{"compound": "PbZnTe2", "space_group": "#140", "system": "at 1 GPa", "method": "DFT (PBEsol)", "lattice constant a [Å]": 7.809, "c lattice constant [Å]": 6.955, "mass density [g/cm3]": 8.267, "average distance from each atom to its closest neighbor [Å]": 2.837, "minimum first-shell distance around Zn [Å]": 2.668, "d_max from Zn to its first coordination shell [Å]": 2.668}
{"compound": "Ge2SSe", "system": "two-dimensional crystal, +1% biaxial strain in its plane", "method": "r2SCAN meta-GGA", "remark": "doubtful: it relaxed to a cell whose proportions differ from the given one's by over 8%", "ionization energy [eV]": 5.3}
{"compound": "CdB2I8", "space_group": "#164", "method": "PBE+D3(BJ)", "formation energy per atom [eV per atom]": -0.3}
{"compound": "anatase HfO2", "space_group": "I41/amd", "method": "DFT (PBE)", "atomic volume [Å³ per atom]": 14, "experimental value": "HfO2 (P21/c): volume 11.53 Å³/atom (diffraction)"}